Relaxed structures from a DFT study of Hf on Si's site in Si2CN4 (Aea2)

They can include metastable forms and reference structures, such as a clean host or a free molecule. Learned potentials proposed many of the starting structures, and made any amorphous part.

A periodic cell (C12HfN48Si23), relaxed in r2SCAN with forces of up to 0.12 eV/Å left:
84
Lattice="10.9346 0 0 5.4673 -6.963 -7.2743 5.4673 6.963 -7.2743" pbc="T T T"
C 16.382 0.045 -14.359
C 10.756 -0.278 -14.1
N 19.369 -1.182 -11.95
N 13.849 -1.122 -11.909
C 19.135 0 -11.926
C 13.685 0.07 -11.827
N 18.891 1.177 -11.845
N 13.519 1.258 -11.681
Si 7.735 -4.18 -9.788
Si 15.92 -2.838 -9.752
Si 13.18 -4.131 -9.704
Si 10.427 -2.796 -9.728
Si 16.948 2.762 -9.732
Si 11.463 2.858 -9.731
Si 8.69 4.112 -9.668
Si 14.248 4.174 -9.681
N 10.7 -1.148 -9.493
C 16.438 -0.055 -9.476
C 10.916 0.037 -9.514
N 16.58 1.136 -9.519
N 11.123 1.225 -9.477
N 16.294 -1.247 -9.364
N 17.118 -3.891 -9.15
N 11.676 -3.717 -8.961
N 8.924 -3.212 -8.978
N 12.976 3.235 -8.982
N 15.735 3.69 -8.956
N 10.236 3.802 -8.964
N 14.45 -3.251 -8.912
N 7.515 3.089 -8.943
Si 11.483 -4.102 -7.29
Si 8.756 -2.861 -7.293
Si 14.123 -2.704 -7.29
N 13.464 -1.157 -7.325
Si 7.72 2.734 -7.271
Si 13.134 2.862 -7.309
Si 15.942 3.98 -7.284
Si 10.396 4.182 -7.298
Hf 5.802 -4.305 -7.23
C 13.492 0.043 -7.194
N 11.058 -5.721 -7.063
C 8.254 -0.055 -7.059
N 10.763 5.812 -7.051
N 8.255 -1.262 -7.042
N 8.256 1.152 -7.015
N 13.495 1.235 -7.028
N 5.592 5.527 -6.984
N 5.045 -6.07 -6.633
N 11.631 3.234 -6.556
N 8.877 3.81 -6.554
N 14.396 3.769 -6.57
N 7.632 -3.883 -6.501
N 12.997 -3.775 -6.53
N 10.293 -3.106 -6.545
N 6.178 2.96 -6.527
N 15.601 -2.832 -6.446
Si 13.128 -4.149 -4.857
Si 10.429 -2.765 -4.86
Si 11.492 2.866 -4.883
Si 14.257 4.149 -4.905
Si 8.749 4.21 -4.887
Si 7.707 -4.09 -4.813
Si 4.867 -2.697 -4.768
Si 6.062 2.798 -4.824
N 10.857 -1.152 -4.593
C 10.964 0.05 -4.635
N 11.072 1.25 -4.615
C 5.466 0.038 -4.368
N 5.779 1.196 -4.4
N 5.155 -1.121 -4.246
N 13.047 3.169 -4.183
N 10.274 3.864 -4.161
N 11.613 -3.78 -4.117
N 6.141 -3.719 -4.144
N 3.386 -3.199 -4.06
N 8.905 -3.077 -4.096
N 7.564 3.238 -4.097
N 4.827 3.789 -4.133
C 2.727 -0.045 -2.202
C 8.27 0.014 -2.151
N 2.667 1.161 -2.233
N 8.019 1.19 -2.21
N 2.776 -1.246 -2.1
N 8.528 -1.159 -2.031

A periodic cell (C12HfN48Si23, charge +2), relaxed in r2SCAN with forces of up to 0.21 eV/Å left:
84
Lattice="10.9346 0 0 5.4673 -6.963 -7.2743 5.4673 6.963 -7.2743" pbc="T T T"
C 16.32 -0.015 -14.309
C 11.846 0.206 -14.117
N 18.987 1.272 -12.114
N 13.619 -1.355 -11.961
C 19.161 0.097 -11.891
N 19.354 -1.074 -11.653
C 13.6 -0.176 -11.707
N 13.54 1.002 -11.414
N 11.605 3.03 -11.359
Si 7.618 -4.217 -9.828
Si 15.907 -2.642 -9.825
Si 10.369 -2.849 -9.653
Si 16.901 2.923 -9.711
Si 8.721 4.089 -9.679
Si 14.223 4.224 -9.729
Si 13.177 -4.11 -9.644
Si 11.486 2.776 -9.642
N 16.284 -1.049 -9.54
C 16.295 0.161 -9.521
N 16.288 1.364 -9.446
N 10.66 -1.218 -9.278
C 10.944 -0.039 -9.297
N 11.231 1.137 -9.251
N 17.005 -3.799 -9.161
N 11.633 -3.832 -8.95
N 8.847 -3.378 -8.964
N 7.51 3.063 -8.956
N 10.245 3.753 -8.953
N 14.418 -3.083 -8.903
N 13.007 3.324 -8.945
N 15.78 4.045 -8.944
Hf 15.811 -4.707 -7.859
Si 11.431 -4.169 -7.266
Si 8.563 -3.131 -7.291
Si 7.634 2.592 -7.294
Si 13.236 3.064 -7.26
Si 10.35 4.13 -7.284
Si 14.112 -2.561 -7.217
Si 16.013 4.322 -7.248
N 13.843 -0.933 -7.052
N 7.777 0.882 -7.082
N 11.254 -5.834 -7.026
N 7.943 -1.555 -6.976
C 7.877 -0.335 -7.049
C 13.787 0.277 -7.018
N 10.455 5.807 -7.001
N 5.798 6.114 -6.973
N 6.624 -5.479 -6.881
N 13.752 1.477 -6.937
N 11.689 3.329 -6.556
N 7.669 -4.533 -6.453
N 12.889 -3.588 -6.538
N 10.122 -3.288 -6.549
N 15.554 -3.226 -6.514
N 6.172 3.206 -6.502
N 8.894 3.528 -6.543
N 14.438 4.149 -6.543
Si 13.113 -4.042 -4.878
Si 4.958 -2.899 -4.855
Si 10.338 -2.797 -4.914
Si 11.485 2.878 -4.918
Si 8.685 4.008 -4.907
N 10.6 -1.132 -4.759
C 10.86 0.051 -4.771
Si 5.963 2.763 -4.818
Si 14.245 4.29 -4.815
Si 7.693 -4.399 -4.686
C 5.463 -0.065 -4.653
N 11.095 1.236 -4.729
N 5.417 -1.273 -4.642
N 5.512 1.147 -4.615
N 13.016 3.233 -4.198
N 10.23 3.846 -4.179
N 11.605 -3.682 -4.111
N 3.426 -3.171 -4.082
N 8.858 -3.225 -4.101
N 7.533 3.009 -4.063
N 4.811 3.825 -4.078
N 2.324 1.075 -2.395
N 8.409 -1.021 -2.307
C 2.604 -0.094 -2.277
N 2.823 -1.265 -2.084
C 8.453 0.138 -2.072
N 8.564 1.362 -1.779

A periodic cell (C12HfN48Si23, charge -2), relaxed in r2SCAN with forces of up to 0.17 eV/Å left:
84
Lattice="10.9346 0 0 5.4673 -6.963 -7.2743 5.4673 6.963 -7.2743" pbc="T T T"
C 16.391 0.072 -14.314
N 19.281 -1.212 -11.939
C 19.158 -0.005 -11.901
N 13.815 -1.15 -11.827
C 13.665 0.048 -11.832
N 13.502 1.242 -11.759
N 19.022 1.196 -11.804
Si 7.757 -4.567 -9.726
Si 13.186 -4.125 -9.723
Si 15.965 -2.852 -9.742
Si 10.393 -2.833 -9.725
Si 17.017 2.829 -9.717
Si 11.405 2.895 -9.697
Si 14.239 4.146 -9.653
Si 8.704 4.53 -9.723
N 10.621 -1.145 -9.487
C 16.556 -0.031 -9.458
C 10.823 0.051 -9.477
N 16.784 1.159 -9.458
N 16.339 -1.219 -9.397
N 11.009 1.249 -9.417
N 17.122 -3.955 -9.225
N 11.697 -3.688 -8.964
N 8.941 -3.396 -8.971
N 14.439 -3.219 -8.981
N 12.962 3.2 -8.966
N 7.541 3.369 -8.969
N 10.245 3.969 -8.972
N 15.727 3.668 -8.938
N 7.521 -6.009 -8.231
Hf 6.117 -4.784 -7.398
Si 11.512 -4.075 -7.289
Si 8.769 -2.874 -7.321
Si 14.284 -2.856 -7.286
Si 7.744 2.835 -7.343
Si 13.118 2.799 -7.296
Si 15.927 3.974 -7.259
Si 10.412 4.231 -7.282
N 8.384 -1.202 -7.238
N 13.803 -1.222 -7.155
C 8.312 0.003 -7.243
N 8.259 1.215 -7.22
N 11.063 -5.696 -7.094
C 13.622 -0.034 -7.131
N 13.422 1.157 -7.07
N 15.505 -6.159 -6.998
C 15.943 6.64 -6.964
N 5.501 5.522 -6.877
N 10.792 5.841 -6.916
N 11.62 3.218 -6.555
N 13.026 -3.794 -6.532
N 15.731 -3.198 -6.525
N 10.318 -3.085 -6.54
N 6.204 2.969 -6.547
N 14.383 3.7 -6.549
N 8.894 3.844 -6.543
N 7.647 -3.759 -6.435
Si 4.946 -2.802 -4.907
Si 11.505 2.85 -4.864
Si 14.223 4.095 -4.873
Si 8.762 4.2 -4.871
Si 7.71 -4.068 -4.799
Si 13.209 -4.114 -4.839
Si 10.446 -2.782 -4.85
Si 6.054 2.779 -4.845
N 5.44 -1.189 -4.674
N 10.834 -1.162 -4.559
C 5.538 0.003 -4.574
C 10.92 0.041 -4.626
N 10.982 1.244 -4.638
N 5.663 1.197 -4.418
N 13.069 3.046 -4.175
N 10.296 3.882 -4.166
N 6.158 -3.756 -4.094
N 11.654 -3.783 -4.122
N 3.43 -3.064 -4.091
N 8.936 -3.111 -4.058
N 7.571 3.191 -4.127
N 4.836 3.799 -4.14
N 2.959 -0.78 -2.373
C 8.239 0.001 -2.158
N 7.97 1.171 -2.242
C 2.58 0.446 -2.07
N 8.5 -1.176 -2.03

A periodic cell (C12HfN48Si23, charge -4), relaxed in r2SCAN with forces of up to 0.22 eV/Å left:
84
Lattice="10.9346 0 0 5.4673 -6.963 -7.2743 5.4673 6.963 -7.2743" pbc="T T T"
C 16.45 0.004 -14.287
C 21.392 -0.297 -14.154
C 13.548 0.037 -11.958
N 13.102 1.16 -11.985
N 13.962 -1.089 -11.877
N 19.234 -1.243 -11.849
C 19.112 -0.032 -11.842
N 18.977 1.174 -11.77
Si 13.333 -4.235 -9.777
Si 7.746 -4.569 -9.711
Si 10.461 -2.895 -9.707
Si 15.961 -2.821 -9.743
Si 11.427 2.923 -9.688
Si 16.981 2.88 -9.706
Si 14.246 4.259 -9.733
Si 8.697 4.524 -9.693
N 10.737 -1.185 -9.487
C 10.91 0.021 -9.492
C 16.544 0.012 -9.455
N 11.076 1.228 -9.46
N 16.333 -1.176 -9.402
N 16.771 1.201 -9.448
N 17.149 -3.87 -9.181
N 11.754 -3.819 -8.981
N 8.976 -3.41 -8.968
N 14.438 -3.153 -8.963
N 12.948 3.308 -8.945
N 7.516 3.39 -8.95
N 15.695 3.694 -8.913
N 10.219 3.923 -8.947
N 7.487 -5.997 -8.24
Hf 6.108 -4.749 -7.386
Si 11.53 -4.127 -7.287
Si 8.805 -2.871 -7.324
Si 14.264 -2.846 -7.276
N 8.446 -1.184 -7.289
C 8.331 0.016 -7.261
Si 13.095 2.812 -7.3
Si 7.717 2.85 -7.329
Si 10.426 4.157 -7.251
N 8.223 1.225 -7.228
N 13.524 1.175 -7.215
Si 15.879 3.995 -7.243
N 13.758 -1.221 -7.066
C 13.636 -0.026 -7.147
N 11.097 -5.758 -7.022
N 15.524 -6.122 -6.868
N 10.87 5.767 -6.92
N 5.46 5.535 -6.823
N 13.036 -3.824 -6.516
N 7.627 -3.698 -6.454
N 15.716 -3.173 -6.508
N 10.336 -3.116 -6.54
N 6.173 2.986 -6.542
N 11.577 3.084 -6.522
N 14.341 3.712 -6.515
N 8.884 3.841 -6.532
Si 4.913 -2.77 -4.893
Si 8.791 4.218 -4.86
Si 7.652 -4.088 -4.829
Si 13.184 -4.114 -4.815
Si 10.406 -2.726 -4.818
Si 11.404 2.638 -4.788
Si 6.066 2.819 -4.832
Si 14.164 4.047 -4.828
N 5.329 -1.133 -4.694
C 5.55 0.037 -4.561
N 10.603 -1.139 -4.482
N 5.786 1.211 -4.392
N 10.811 1.167 -4.4
N 13.032 2.956 -4.16
N 10.316 3.908 -4.164
N 6.139 -3.684 -4.079
N 11.653 -3.745 -4.106
N 8.948 -3.351 -4.057
N 3.415 -3.072 -4.064
N 7.536 3.319 -4.124
N 4.801 3.768 -4.122
C 10.25 0.039 -4.024
C 9.02 0.072 -2.911
N 8.543 1.253 -2.611
N 8.583 -1.066 -2.391
N 2.982 -0.785 -2.32
C 2.595 0.453 -2.058

A periodic cell (C12HfN48Si23, charge -3, atomic moments summing to 0.5 μB), relaxed in r2SCAN with forces of up to 0.17 eV/Å left:
84
Lattice="10.9346 0 0 5.4673 -6.963 -7.2743 5.4673 6.963 -7.2743" pbc="T T T"
C 16.309 0.067 -14.335
C 10.905 -0.366 -14.028
N 19.373 -1.156 -11.998
C 19.084 0.011 -12.005
N 18.768 1.168 -11.956
N 13.706 -1.195 -11.808
C 13.608 0.013 -11.812
N 13.511 1.219 -11.748
Si 7.81 -4.256 -9.826
Si 13.171 -4.257 -9.673
Si 15.928 -2.879 -9.742
Si 10.417 -2.785 -9.731
Si 16.959 2.8 -9.726
Si 11.44 2.893 -9.73
Si 14.22 4.24 -9.663
Si 8.711 4.259 -9.728
C 16.535 -0.068 -9.506
C 10.914 0.05 -9.503
N 16.732 1.12 -9.531
N 11.124 1.236 -9.531
N 16.356 -1.261 -9.426
N 10.704 -1.135 -9.412
N 17.139 -3.952 -9.168
N 11.663 -3.705 -8.956
N 8.897 -3.149 -8.977
N 12.953 3.242 -8.978
N 14.429 -3.224 -8.935
N 7.487 3.249 -8.933
N 15.683 3.61 -8.943
N 10.207 3.782 -8.933
Si 11.464 -4.093 -7.301
Si 8.736 -2.838 -7.298
Si 14.142 -2.727 -7.3
N 13.547 -1.147 -7.277
Si 7.668 2.765 -7.284
Si 13.089 2.891 -7.31
Si 15.923 3.9 -7.272
Si 10.331 4.198 -7.284
Hf 5.813 -4.374 -7.246
C 13.487 0.052 -7.176
N 8.275 1.179 -7.188
C 8.261 -0.026 -7.109
N 13.389 1.244 -7.05
N 11.027 -5.705 -7.026
N 8.272 -1.229 -7.001
N 5.621 5.44 -7.028
N 10.641 5.841 -7.009
N 14.377 3.738 -6.554
N 7.612 -3.856 -6.499
N 12.964 -3.733 -6.533
N 10.271 -3.1 -6.543
N 15.602 -2.919 -6.454
N 6.126 2.851 -6.494
N 11.594 3.281 -6.547
N 8.824 3.801 -6.516
N 5.317 -6.16 -6.448
Si 13.11 -4.13 -4.87
Si 10.396 -2.76 -4.856
Si 11.475 2.899 -4.875
Si 14.259 4.168 -4.9
Si 7.685 -4.09 -4.81
Si 4.858 -2.628 -4.761
Si 8.648 4.126 -4.834
C 10.949 0.063 -4.652
N 11.104 1.258 -4.663
Si 5.921 2.596 -4.738
N 10.81 -1.136 -4.624
N 5.126 -1.076 -4.349
N 13.002 3.26 -4.187
N 4.842 3.899 -4.15
N 11.598 -3.754 -4.115
N 6.139 -3.697 -4.134
N 3.4 -3.293 -4.072
N 8.897 -3.112 -4.085
N 5.292 1.222 -4.144
N 7.506 3.075 -4.092
N 10.214 3.837 -4.147
C 4.736 0.07 -3.857
C 3.47 0.059 -2.812
N 2.96 1.216 -2.477
C 8.282 0.009 -2.437
N 3.009 -1.083 -2.348
N 8.544 -1.146 -1.944
N 8.072 1.165 -1.914

A periodic cell (C12HfN48Si23, charge -1, atomic moments summing to 0.5 μB), relaxed in r2SCAN with forces of up to 0.19 eV/Å left:
84
Lattice="10.9346 0 0 5.4673 -6.963 -7.2743 5.4673 6.963 -7.2743" pbc="T T T"
C 16.379 0.046 -14.297
N 19.342 -1.195 -11.955
N 13.732 -1.193 -11.936
C 19.181 0.004 -11.917
C 13.654 0.004 -11.828
N 19.009 1.196 -11.818
N 13.555 1.198 -11.657
Si 15.85 -2.696 -9.765
Si 13.181 -4.164 -9.709
Si 7.687 -4.132 -9.748
Si 10.454 -2.803 -9.726
Si 17.027 2.839 -9.717
Si 11.46 2.866 -9.698
Si 14.257 4.134 -9.665
Si 8.733 4.342 -9.677
N 10.763 -1.15 -9.489
N 15.868 -1.029 -9.512
C 10.909 0.049 -9.474
C 16.341 0.079 -9.506
N 11.037 1.248 -9.402
N 16.793 1.191 -9.441
N 17.164 -3.5 -9.118
N 11.69 -3.732 -8.955
N 8.966 -3.224 -8.97
N 7.576 3.233 -8.959
N 13.002 3.176 -8.962
N 10.287 3.905 -8.966
N 14.426 -3.258 -8.947
N 15.758 3.701 -8.942
Hf 6.01 -4.552 -7.429
Si 11.51 -4.109 -7.279
Si 8.782 -2.878 -7.278
Si 14.237 -2.842 -7.272
Si 7.751 2.752 -7.321
Si 13.14 2.797 -7.289
Si 15.957 3.957 -7.258
Si 10.418 4.199 -7.282
N 8.261 1.141 -7.157
N 15.697 -6.152 -7.123
N 11.051 -5.72 -7.055
N 13.757 -1.228 -7.109
C 8.262 -0.066 -7.124
C 13.611 -0.034 -7.098
N 8.267 -1.273 -7.04
N 13.444 1.159 -7.038
C 16.069 6.63 -7.011
N 10.769 5.815 -6.919
N 5.551 5.498 -6.843
N 14.41 3.699 -6.551
N 7.694 -3.929 -6.471
N 13.026 -3.819 -6.524
N 15.713 -3.159 -6.5
N 10.333 -3.09 -6.536
N 6.21 2.93 -6.54
N 11.644 3.22 -6.547
N 8.911 3.767 -6.547
Si 4.956 -2.813 -4.857
Si 11.488 2.872 -4.867
Si 14.265 4.128 -4.895
Si 8.738 4.164 -4.895
Si 7.744 -4.144 -4.793
Si 13.198 -4.124 -4.836
Si 10.453 -2.765 -4.848
Si 6.058 2.756 -4.834
N 5.392 -1.205 -4.574
N 10.803 -1.134 -4.567
C 10.922 0.067 -4.605
N 11.012 1.27 -4.591
C 5.522 -0.014 -4.517
N 5.672 1.178 -4.396
N 13.057 3.134 -4.171
N 10.276 3.896 -4.165
N 6.186 -3.788 -4.109
N 11.667 -3.751 -4.113
N 3.443 -3.116 -4.076
N 8.944 -3.133 -4.075
N 7.575 3.155 -4.113
N 4.849 3.791 -4.135
C 2.674 0.163 -2.34
C 8.239 -0.023 -2.153
N 7.991 1.152 -2.199
N 8.481 -1.202 -2.049
N 2.826 -1.055 -2.004
N 2.11 1.243 -1.833

A periodic cell (C12HfN48Si23, charge -1, atomic moments summing to 0.6 μB), relaxed in r2SCAN with forces of up to 0.17 eV/Å left:
84
Lattice="10.9346 0 0 5.4673 -6.963 -7.2743 5.4673 6.963 -7.2743" pbc="T T T"
C 21.695 -0.082 -14.319
C 16.416 0.031 -14.321
N 13.807 -1.19 -11.922
N 19.3 -1.199 -11.857
C 19.162 0.002 -11.885
C 13.708 0.004 -11.807
N 18.998 1.195 -11.823
N 13.612 1.194 -11.61
Si 7.693 -4.135 -9.745
Si 13.171 -4.149 -9.716
Si 10.437 -2.808 -9.706
Si 15.885 -2.774 -9.747
Si 11.532 2.831 -9.693
Si 17.004 2.845 -9.704
Si 8.796 4.168 -9.693
Si 14.284 4.163 -9.675
N 16.098 -1.123 -9.46
C 16.404 0.041 -9.479
N 10.719 -1.16 -9.438
C 10.936 0.026 -9.441
N 11.134 1.215 -9.378
N 16.7 1.208 -9.435
N 17.12 -3.725 -9.133
N 11.678 -3.734 -8.952
N 8.944 -3.245 -8.957
N 14.411 -3.231 -8.95
N 13.051 3.186 -8.952
N 10.32 3.827 -8.955
N 7.582 3.203 -8.947
N 15.795 3.79 -8.941
Hf 5.898 -4.711 -7.369
Si 11.511 -4.107 -7.277
Si 8.745 -2.914 -7.256
Si 14.255 -2.825 -7.267
Si 7.735 2.757 -7.288
Si 13.216 2.839 -7.275
Si 10.456 4.163 -7.274
Si 16.006 4.165 -7.257
N 15.365 -6.152 -7.243
N 13.831 -1.189 -7.093
C 8.221 -0.082 -7.093
C 13.703 0.009 -7.075
N 8.172 1.128 -7.1
N 11.1 -5.736 -7.047
N 8.269 -1.288 -7.038
N 13.566 1.208 -7.001
N 10.78 5.8 -6.991
N 5.678 5.681 -6.913
N 14.444 3.809 -6.551
N 7.679 -3.981 -6.478
N 13.018 -3.777 -6.521
N 15.713 -3.187 -6.483
N 10.317 -3.113 -6.537
N 6.208 3.044 -6.542
N 11.691 3.21 -6.538
N 8.94 3.753 -6.549
Si 4.994 -2.831 -4.857
Si 10.459 -2.785 -4.853
Si 6.049 2.793 -4.854
Si 11.516 2.855 -4.862
Si 8.759 4.159 -4.891
Si 14.277 4.156 -4.884
Si 7.768 -4.172 -4.809
Si 13.196 -4.134 -4.849
N 5.401 -1.208 -4.564
N 10.837 -1.155 -4.585
C 5.517 -0.01 -4.566
C 10.955 0.044 -4.622
N 11.066 1.245 -4.598
N 5.623 1.192 -4.497
N 13.089 3.116 -4.167
N 10.292 3.864 -4.161
N 6.216 -3.808 -4.1
N 11.681 -3.754 -4.105
N 3.477 -3.171 -4.078
N 8.956 -3.139 -4.08
N 7.568 3.173 -4.12
N 4.851 3.809 -4.115
N 7.929 1.159 -2.269
N 2.993 -1.132 -2.21
C 8.209 -0.007 -2.192
N 8.451 -1.185 -2.093
C 2.664 0.017 -2.099
N 2.304 1.176 -1.94

A periodic cell (C12HfN48Si23, charge -1, atomic moments summing to 0.6 μB), relaxed in r2SCAN with forces of up to 0.12 eV/Å left:
84
Lattice="10.9346 0 0 5.4673 -6.963 -7.2743 5.4673 6.963 -7.2743" pbc="T T T"
C 16.384 0.047 -14.321
C 21.64 -0.039 -14.291
N 13.855 -1.152 -11.905
C 19.119 0.037 -11.875
N 19.289 -1.157 -11.841
C 13.686 0.034 -11.791
N 18.924 1.224 -11.814
N 13.527 1.217 -11.594
Si 7.7 -4.152 -9.758
Si 13.137 -4.117 -9.7
Si 10.393 -2.778 -9.686
Si 15.896 -2.831 -9.723
Si 16.936 2.815 -9.691
Si 11.49 2.855 -9.682
Si 8.722 4.13 -9.659
Si 14.249 4.192 -9.668
C 16.404 -0.013 -9.463
N 16.532 1.186 -9.462
N 16.27 -1.211 -9.402
N 10.692 -1.137 -9.417
C 10.916 0.047 -9.427
N 11.13 1.233 -9.37
N 17.086 -3.88 -9.133
N 11.64 -3.709 -8.937
N 8.89 -3.195 -8.944
N 14.396 -3.216 -8.926
N 7.528 3.119 -8.933
N 13.005 3.236 -8.944
N 10.261 3.818 -8.94
N 15.755 3.8 -8.929
Hf 5.785 -4.646 -7.288
Si 11.47 -4.088 -7.264
Si 14.193 -2.761 -7.257
Si 7.684 2.757 -7.255
Si 13.182 2.893 -7.268
Si 10.407 4.178 -7.269
Si 15.969 4.205 -7.252
N 15.287 -6.119 -7.174
Si 8.694 -2.9 -7.242
N 13.73 -1.135 -7.156
C 13.653 0.067 -7.096
N 11.091 -5.722 -7.033
N 8.215 -1.281 -6.984
C 8.16 -0.076 -7.021
N 8.101 1.133 -6.998
N 13.566 1.267 -6.987
N 10.733 5.818 -7.006
N 5.641 5.728 -6.925
N 7.623 -3.972 -6.474
N 12.97 -3.728 -6.505
N 10.264 -3.111 -6.524
N 15.652 -3.076 -6.452
N 6.161 3.087 -6.521
N 11.654 3.24 -6.534
N 8.895 3.767 -6.534
N 14.404 3.867 -6.545
Si 11.494 2.869 -4.862
Si 8.736 4.18 -4.873
Si 14.241 4.199 -4.874
Si 7.71 -4.147 -4.8
Si 13.137 -4.108 -4.837
Si 4.923 -2.774 -4.809
Si 10.41 -2.775 -4.841
Si 6.01 2.838 -4.834
N 10.804 -1.15 -4.582
C 10.952 0.046 -4.63
N 11.098 1.243 -4.622
C 5.455 0.035 -4.507
N 5.612 1.23 -4.49
N 5.291 -1.158 -4.449
N 13.047 3.177 -4.162
N 6.157 -3.771 -4.093
N 11.621 -3.752 -4.087
N 3.414 -3.163 -4.053
N 8.903 -3.119 -4.073
N 7.525 3.228 -4.097
N 4.807 3.839 -4.095
N 10.259 3.843 -4.139
N 7.906 1.191 -2.273
C 2.719 -0.02 -2.164
C 8.195 0.027 -2.19
N 2.586 1.181 -2.152
N 2.843 -1.216 -2.111
N 8.452 -1.147 -2.09

A periodic cell (C12HfN48Si23, charge -2), relaxed in r2SCAN with forces of up to 0.23 eV/Å left:
84
Lattice="10.9346 0 0 5.4673 -6.963 -7.2743 5.4673 6.963 -7.2743" pbc="T T T"
N 19.342 -1.248 -11.952
C 19.18 -0.046 -11.903
N 13.75 -1.179 -11.815
C 13.69 0.026 -11.801
N 19.02 1.149 -11.789
N 13.596 1.229 -11.715
Si 7.766 -4.245 -9.657
Si 13.188 -4.16 -9.689
Si 10.474 -2.817 -9.724
Si 15.894 -2.749 -9.702
Si 11.486 2.847 -9.687
Si 17.055 2.837 -9.695
Si 8.789 4.348 -9.663
N 10.821 -1.168 -9.551
Si 14.281 4.135 -9.621
C 10.972 0.025 -9.512
N 16.067 -1.099 -9.358
C 16.473 0.035 -9.431
N 11.119 1.218 -9.424
N 16.876 1.17 -9.44
N 17.163 -3.674 -9.111
N 11.71 -3.722 -8.958
N 8.966 -3.145 -8.974
N 10.299 3.823 -8.961
N 14.422 -3.239 -8.933
N 13.021 3.168 -8.94
N 7.576 3.314 -8.924
N 15.767 3.65 -8.905
N 10.436 -5.585 -7.443
Hf 6.106 -4.62 -7.38
Si 11.365 -4.24 -7.315
Si 8.828 -2.83 -7.266
Si 7.796 2.792 -7.297
Si 13.097 2.794 -7.259
Si 10.395 4.374 -7.312
Si 14.191 -2.911 -7.245
C 8.351 -0.007 -7.151
N 8.369 1.199 -7.222
Si 15.968 3.877 -7.219
N 10.499 6.015 -7.222
N 15.792 -6.216 -7.029
N 13.747 -1.263 -7.03
N 8.342 -1.208 -7.038
C 13.519 -0.077 -7.05
N 13.269 1.111 -7.026
C 16.13 6.554 -6.945
N 5.587 5.41 -6.804
N 12.965 -3.934 -6.543
N 15.685 -3.26 -6.499
N 10.366 -3.034 -6.509
N 6.237 2.859 -6.519
N 11.655 3.38 -6.512
N 14.427 3.605 -6.514
N 8.919 3.812 -6.508
N 7.705 -3.811 -6.43
Si 4.95 -2.859 -4.872
Si 11.501 2.91 -4.852
Si 14.269 4.062 -4.86
Si 8.763 4.183 -4.856
Si 13.185 -4.17 -4.844
Si 7.776 -4.093 -4.777
Si 10.486 -2.741 -4.829
Si 6.09 2.715 -4.808
N 5.388 -1.234 -4.661
N 10.985 1.295 -4.674
C 10.933 0.09 -4.609
N 10.847 -1.112 -4.5
C 5.542 -0.051 -4.535
N 5.703 1.134 -4.351
N 6.204 -3.789 -4.098
N 11.675 -3.766 -4.091
N 3.436 -3.132 -4.073
N 7.603 3.14 -4.101
N 13.081 3.057 -4.111
N 4.865 3.743 -4.126
N 10.299 3.917 -4.115
N 8.97 -3.098 -4.035
N 8.028 1.149 -2.177
N 2.997 -0.988 -2.094
C 8.276 -0.024 -2.095
N 8.537 -1.2 -1.966
N 2.371 1.223 -1.575
C 3.207 0.108 -1.436
C 4.516 0.172 -0.414

A periodic cell (C12HfN48Si23, charge -2), relaxed in r2SCAN with forces of up to 0.25 eV/Å left:
84
Lattice="10.9346 0 0 5.4673 -6.963 -7.2743 5.4673 6.963 -7.2743" pbc="T T T"
C 16.42 0.012 -14.283
N 13.812 -1.219 -11.874
N 19.341 -1.17 -11.919
C 19.216 0.031 -11.916
C 13.621 -0.025 -11.827
N 19.063 1.225 -11.83
N 13.426 1.163 -11.71
Si 7.776 -4.156 -9.778
Si 15.934 -2.873 -9.751
Si 10.496 -2.83 -9.682
Si 16.981 2.743 -9.725
Si 11.477 2.848 -9.726
Si 14.252 4.18 -9.677
Si 13.267 -4.363 -9.618
N 16.769 1.084 -9.555
Si 8.724 4.145 -9.642
C 16.534 -0.09 -9.516
C 10.949 0.013 -9.481
N 11.063 1.216 -9.487
N 16.319 -1.27 -9.416
N 10.822 -1.185 -9.412
N 17.166 -3.882 -9.173
N 8.963 -3.196 -8.955
N 12.988 3.174 -8.98
N 15.726 3.571 -8.97
N 11.709 -3.82 -8.944
N 14.47 -3.23 -8.917
N 7.543 3.123 -8.938
N 10.263 3.8 -8.941
N 13.407 -1.172 -7.354
Si 15.874 4.19 -7.366
Hf 5.728 -4.276 -7.26
Si 11.526 -4.141 -7.265
Si 8.769 -2.883 -7.261
Si 14.142 -2.697 -7.299
Si 7.673 2.803 -7.258
Si 13.17 2.843 -7.305
Si 10.425 4.149 -7.268
N 15.992 5.817 -7.327
N 15.634 -5.865 -7.158
C 13.483 0.024 -7.205
N 8.326 -1.245 -7.021
C 8.161 -0.047 -7.028
N 7.983 1.149 -6.985
N 13.527 1.213 -7.019
N 10.758 5.785 -6.995
N 11.122 -5.758 -6.941
N 7.659 -3.926 -6.501
N 13.021 -3.75 -6.505
N 10.322 -3.136 -6.538
N 11.659 3.193 -6.545
N 6.201 3.28 -6.515
N 8.92 3.747 -6.525
N 14.405 3.742 -6.542
N 15.602 -2.725 -6.424
Si 11.538 2.829 -4.869
Si 14.287 4.167 -4.899
Si 7.71 -4.145 -4.829
Si 13.19 -4.12 -4.845
Si 10.438 -2.824 -4.845
Si 4.905 -2.644 -4.758
Si 6.066 2.866 -4.849
Si 8.748 4.109 -4.843
N 5.594 1.25 -4.696
N 10.843 -1.196 -4.57
C 11.001 -0.001 -4.618
N 11.175 1.193 -4.622
C 5.442 0.082 -4.463
N 5.251 -1.084 -4.194
N 13.084 3.178 -4.175
N 10.295 3.801 -4.157
N 11.659 -3.808 -4.112
N 6.145 -3.73 -4.143
N 8.933 -3.185 -4.094
N 7.593 3.093 -4.058
N 4.857 3.835 -4.095
N 3.41 -3.124 -4.039
N 2.765 1.182 -2.285
C 2.794 -0.018 -2.179
N 8.462 -1.208 -2.131
N 2.829 -1.215 -2.018
N 8.173 1.076 -1.935
C 8.752 -0.06 -1.587
C 9.883 -0.067 -0.421
